{"compound": "SrVF6", "space_group": "#225", "system": "in the SrMoF6 lattice", "method": "PET-OMat-S (machine-learned potential)", "bulk modulus [GPa]": 31}
{"compound": "AgAl2Se4", "space_group": "#111", "system": "in the AgAl2Te4 lattice", "method": "MACE-MPA-0 (machine-learned potential)", "bulk modulus [GPa]": 17}
{"compound": "Ga5Al2P3Sb4", "space_group": "#160", "method": "MACE-MPA-0 (machine-learned potential)", "bulk modulus [GPa]": 59}
{"compound": "Zr3MoC4", "space_group": "#166", "method": "PET-MAD-S 1.6 (machine-learned potential)", "bulk modulus [GPa]": 229}
{"compound": "RhCu", "space_group": "#221", "method": "PET-OMat-S (machine-learned potential)", "bulk modulus [GPa]": 173}
{"compound": "Y3Cu4Al2", "space_group": "#12", "method": "PET-OMat-S (machine-learned potential)", "bulk modulus [GPa]": 78}
{"compound": "ZrTiTa2Si4Ge4", "space_group": "Pmm2", "method": "MACE-MPA-0 (machine-learned potential)", "bulk modulus [GPa]": 137}
{"compound": "CdZn5SSe5", "space_group": "#156", "method": "PBEsol", "bulk modulus [GPa]": 64}
{"compound": "Ge7Sn", "space_group": "P-43m", "method": "MACE-MPA-0 (machine-learned potential)", "bulk modulus [GPa]": 65}
{"compound": "MnIr2Zn", "space_group": "P4/mmm", "method": "MACE-MPA-0 (machine-learned potential)", "remark": "not the ground state", "bulk modulus [GPa]": 193}
{"compound": "MnCu2TeO6", "space_group": "R3", "method": "MACE-MPA-0 (machine-learned potential)", "bulk modulus [GPa]": 147}
{"compound": "stannite Ag2ZnGeS4", "method": "PET-OMAD-S (machine-learned potential)", "bulk modulus [GPa]": 67}
{"compound": "OsMn2Al3", "space_group": "#123", "method": "SevenNet-0 (machine-learned potential)", "bulk modulus [GPa]": 96}
{"compound": "Ni2RhAl3", "space_group": "#156", "method": "MACE-MPA-0 (machine-learned potential)", "bulk modulus [GPa]": 137}
{"compound": "RbK2P", "space_group": "Pm-3m", "method": "SevenNet-l3i5 (machine-learned potential)", "bulk modulus [GPa]": 9}
{"compound": "Cu2CoI4", "space_group": "#42", "method": "MACE-MPA-0 (machine-learned potential)", "bulk modulus [GPa]": 17}
{"compound": "PbAg2SnS4", "space_group": "#74", "method": "PET-MAD-S 1.6 (machine-learned potential)", "bulk modulus [GPa]": 49}
{"compound": "LiO2I", "space_group": "Cmcm", "method": "rev-vdW-DF2", "bulk modulus [GPa]": 35}
{"compound": "AlB2-type MgB2", "measured": "bulk modulus = 151 GPa (X-ray powder diffraction in diamond anvil cell)", "method": "vdW-DF3-opt2", "bulk modulus [GPa]": 150}
{"compound": "TiWMoSe6", "space_group": "#156", "method": "r2SCAN+rVV10", "bulk modulus [GPa]": 47}
{"compound": "MoAu5", "space_group": "#189", "method": "EAM (force field)", "bulk modulus [GPa]": 158}
{"compound": "RbAlPH", "space_group": "P63mc", "method": "HSE06", "bulk modulus [GPa]": 41}
{"compound": "CrHfCN", "space_group": "#14", "method": "MACE-MPA-0 (machine-learned potential)", "bulk modulus [GPa]": 225}
{"compound": "Ba5Bi2OSe", "space_group": "P4/mmm", "method": "PBEsol", "bulk modulus [GPa]": 36}
{"compound": "WRh2", "space_group": "#139", "method": "HSE06", "bulk modulus [GPa]": 296}
{"compound": "Mg2ZnAl", "space_group": "#99", "method": "SOGGA", "bulk modulus [GPa]": 54}
{"compound": "Ba2SrAlO", "space_group": "#123", "method": "HSE06", "bulk modulus [GPa]": 35}
{"compound": "Pd2Cd", "space_group": "#12", "method": "PBEsol", "bulk modulus [GPa]": 155}
{"compound": "HfZrSbP", "space_group": "#187", "method": "r2SCAN", "bulk modulus [GPa]": 124}
{"compound": "RbTlZn2Bi2", "space_group": "#164", "method": "PBEsol", "bulk modulus [GPa]": 26}
{"compound": "AgAlGeO4", "space_group": "#82", "system": "I-4 configuration, 33% heteroatomic pairs", "method": "MACE-MPA-0 (machine-learned potential)", "bulk modulus [GPa]": 54}
{"compound": "SrV2O4", "space_group": "#63", "system": "in the CaV2O4 lattice", "method": "PBEsol", "bulk modulus [GPa]": 262}